crystal, space group, system, experimental value, theory, remark, result
monoclinic Sc2Ga2AlN5, C2/m, "neutral scandium-on-gallium antisite defect (Sc_Ga), 30-atom cell", -, OFR2, -, theoretical largest spacing between adjacent energy levels near the Fermi level 1.495 eV; theoretical HOMO-LUMO gap 1.495 eV
Cd2HgSe3, I-4m2, -, -, r2SCAN, -, theoretical largest spacing between adjacent energy levels near the Fermi level 0.406 eV; theoretical HOMO-LUMO gap 0.406 eV
CsAuI4O12, C2, "neutral O vacancy (site 4 of 6), 36-atom cell", undoped CsAuI4O12 (C2): band gap 2.6 eV, PBEsol, -, theoretical largest spacing between adjacent energy levels near the Fermi level 1.095 eV; theoretical HOMO-LUMO gap 1.095 eV
monoclinic MnBiS2Br, C2/m, -, -, r2SCAN0, not the ground state, theoretical largest spacing between adjacent energy levels near the Fermi level 3.180 eV; theoretical HOMO-LUMO gap 3.180 eV; maximum site-projected spin moment 4.662 μ_B
chalcopyrite silver gallium diselenide, -, "bromine-on-selenium substitution (Br_Se), 1 in 16", "undoped AgGaSe2 (I-42d): band gap 1.81 eV (298 K, direct)", LDA, -, theoretical largest spacing between adjacent energy levels near the Fermi level 0.214 eV; theoretical HOMO-LUMO gap 0.000 eV
orthorhombic K2CuP, Cmcm, "silver-on-copper substitution (Ag_Cu), 1 in 8", -, r2SCAN+rVV10, -, theoretical largest spacing between adjacent energy levels near the Fermi level 1.291 eV; theoretical HOMO-LUMO gap 1.291 eV
CaIn2SnO6, R3, "neutral F interstitial, 30-atom cell", -, DD-r2SCANH, -, theoretical largest spacing between adjacent energy levels near the Fermi level 2.754 eV; total magnetic moment per cell 1 μ_B; maximum site-projected spin moment 0.255 μ_B
CsNaTlBi, R3m, "Sn substituting for Bi, 1 in 8", -, r2SCAN+D3(BJ)-ATM, "doubtful: the moment doesn't fit the electron count, so bands are partly filled on this k-mesh", theoretical largest spacing between adjacent energy levels near the Fermi level 0.372 eV; theoretical HOMO-LUMO gap 0.000 eV
monoclinic In2PAs, Cm, -, -, HSE06, -, theoretical largest spacing between adjacent energy levels near the Fermi level 0.837 eV; theoretical HOMO-LUMO gap 0.837 eV
MgO, Fm-3m, "Te substituting for Mg, 1 in 27", "undoped MgO (rock-salt, Fm-3m): band gap 7.8 eV (approximate)", DD-RSH-CAM, -, theoretical largest spacing between adjacent energy levels near the Fermi level 4.400 eV; theoretical HOMO-LUMO gap 4.400 eV
monoclinic lanthanum(III) sulfide, C2/m, "bismuth-on-sulfur substitution (Bi_S) (site 2 of 2), 16.7% Bi", undoped La2S3 (phase not stated): band gap 2.8 eV, HSE06, -, theoretical largest spacing between adjacent energy levels near the Fermi level 0.737 eV; theoretical HOMO-LUMO gap 0.737 eV; total magnetic moment per cell 1 μ_B; maximum site-projected spin moment 0.556 μ_B
CsNbCl6, R-3m, "Ta substituting for Nb, 1 in 4", -, PBE0, -, theoretical largest spacing between adjacent energy levels near the Fermi level 3.986 eV; theoretical HOMO-LUMO gap 3.986 eV
orthorhombic In3AlN4, Pmm2, "neutral lithium interstitial (Li_i), 32-atom cell", -, HSE06, -, theoretical largest spacing between adjacent energy levels near the Fermi level 1.121 eV; theoretical HOMO-LUMO gap 0.000 eV
rhombohedral Ag3CuO2, R-3m, "nitrogen-on-oxygen substitution (N_O), 1 in 8", -, r2SCAN, -, theoretical largest spacing between adjacent energy levels near the Fermi level 0.237 eV; theoretical HOMO-LUMO gap 0.000 eV
trigonal RbK2I3, P-3m1, "neutral vacancy on the iodine sublattice (V_I) (next to 3 K and 3 Rb), 24-atom cell", -, HISS, -, theoretical largest spacing between adjacent energy levels near the Fermi level 3.953 eV; theoretical HOMO-LUMO gap 0.274 eV; total magnetic moment per cell 1 μ_B; maximum site-projected spin moment 0.027 μ_B
rhombohedral MgY2SiO6, R-3, "neutral magnesium-on-yttrium antisite defect (Mg_Y), 40-atom cell", -, r2SCAN+D3(BJ), -, theoretical largest spacing between adjacent energy levels near the Fermi level 6.110 eV; theoretical HOMO-LUMO gap 0.000 eV
orthorhombic Cd8SeTe7, Fmm2, -, -, DD-RSH-CAM, -, theoretical largest spacing between adjacent energy levels near the Fermi level 1.515 eV; theoretical HOMO-LUMO gap 1.515 eV
trigonal In2Al6AsSb7, P3m1, -, -, HSE06, -, theoretical largest spacing between adjacent energy levels near the Fermi level 0.613 eV; theoretical HOMO-LUMO gap 0.613 eV
Zn3SSe2, Cc, "I substituting for S, 1 in 6", -, LDA, -, theoretical largest spacing between adjacent energy levels near the Fermi level 1.175 eV; theoretical HOMO-LUMO gap 0.000 eV
In2Ga5Sb7, P1, -, -, HSE06, -, theoretical largest spacing between adjacent energy levels near the Fermi level 0.673 eV; theoretical HOMO-LUMO gap 0.673 eV
triclinic Ga5AlPSb5, P1, "arsenic-on-antimony substitution (As_Sb) (site 5 of 5), 1 in 10", -, HISS, -, theoretical largest spacing between adjacent energy levels near the Fermi level 0.745 eV; theoretical HOMO-LUMO gap 0.745 eV
Cu2HgSiS4, Pmn21, "Ti substituting for Hg, 1 in 4", -, DD-PBE0, doubtful, theoretical largest spacing between adjacent energy levels near the Fermi level 0.663 eV
cubic CaLu2O4, Fd-3m, -, -, B3PW91, -, theoretical largest spacing between adjacent energy levels near the Fermi level 5.768 eV; theoretical HOMO-LUMO gap 5.768 eV
KCN, Pmmn, "P substituting for N, 1 in 8", -, revM06, -, theoretical largest spacing between adjacent energy levels near the Fermi level 6.505 eV; theoretical HOMO-LUMO gap 6.505 eV
triclinic MnTiVSe4, P1, -, -, HISS, -, theoretical largest spacing between adjacent energy levels near the Fermi level 1.284 eV; theoretical HOMO-LUMO gap 1.284 eV; maximum site-projected spin moment 4.589 μ_B
coesite (silicon dioxide), C2/c, "rhenium-on-silicon substitution (Re_Si) (site 2 of 2), 1 in 8", "undoped SiO2 (amorphous, fused silica): band gap 9.0 eV (298 K)", HSE06, -, theoretical largest spacing between adjacent energy levels near the Fermi level 3.005 eV; theoretical HOMO-LUMO gap 2.496 eV; total magnetic moment per cell 1 μ_B
rhombohedral KLuO2, R-3m, "neutral vacancy on the oxygen sublattice (V_O), 28-atom cell", -, LDA, -, theoretical largest spacing between adjacent energy levels near the Fermi level 2.352 eV; theoretical HOMO-LUMO gap 0.739 eV
trigonal Ac2NOCl, P3m1, "neutral native nitrogen interstitial (N_i), 30-atom cell", -, HSE06, doubtful, theoretical largest spacing between adjacent energy levels near the Fermi level 1.380 eV
tetragonal Zr3GeO8, I-42m, "palladium-on-zirconium substitution (Pd_Zr) (4-fold site), 1 in 12", -, HSE06, -, theoretical largest spacing between adjacent energy levels near the Fermi level 3.120 eV; theoretical HOMO-LUMO gap 3.120 eV
InAl2As2Sb, Pm, "Ga substituting for In (next to 3 As and 1 Sb), 1 in 4", -, HSE06, -, theoretical largest spacing between adjacent energy levels near the Fermi level 0.899 eV; theoretical HOMO-LUMO gap 0.899 eV
Cs2Co3S4, C2/m, "K substituting for Cs, 1 in 8", -, r2SCANh, -, theoretical largest spacing between adjacent energy levels near the Fermi level 1.657 eV; theoretical HOMO-LUMO gap 1.657 eV; total magnetic moment per cell 36 μ_B; maximum site-projected spin moment 2.579 μ_B
Sn2Ge5Si9, P1, -, -, HSE06, -, theoretical largest spacing between adjacent energy levels near the Fermi level 0.728 eV; theoretical HOMO-LUMO gap 0.728 eV